First-principles data

rock-salt GaN (space group Fm-3m), point defect Co_Ga, 25% Co by DFT-LDA (remark: doubtful: the moment doesn't fit the electron count, so bands are partly filled on this k-mesh) -> net spin moment of the cell 0.863 μB, largest spin moment on one atom 0.843 μB
Zr2CS MAX phase (space group P63/mmc), (11-20) surface, 8.5 Å film by DFT (PBEsol) -> calculated band gap 0.00 eV [observed: bulk Zr2CS (211 MAX phase, hexagonal, P63/mmc): band gap 0 eV (metallic, no gap)]
Ti5ZnSb2 (space group I4/mcm), (101) surface, 4.6 Å film by HSE06 hybrid DFT -> work function 3.88 eV
S10 Ti2 Zr3 (space group C2/m) by rVV10 -> hole mass (harmonic mean over directions) 0.669 m_e
InGa3Se4 (space group Pmm2) by r²SCAN+D3(BJ) -> lattice constant a 3.818 Å, lattice constant b 16.35 Å, lattice constant c 6.635 Å
Ca4 Ni1 O6 (space group R-3c), point defect Se_O, 1 in 24 by HSE06 hybrid DFT -> lattice constant a 9.194 Å, lattice constant c 11.33 Å, mean distance from the doped site to its nearest neighbour 1.784 Å, change in volume per atom 4.866 %
Co1 Ge1 Hf1 (space group P-62c) by vdW-DF3-opt2 -> density of states within about 0.4 eV of the Fermi level 0.445 states/eV per atom
Mg2CdO3 (space group Cc), (010) surface, 5.0 Å film by HSE06 hybrid DFT -> electron affinity 2.95 eV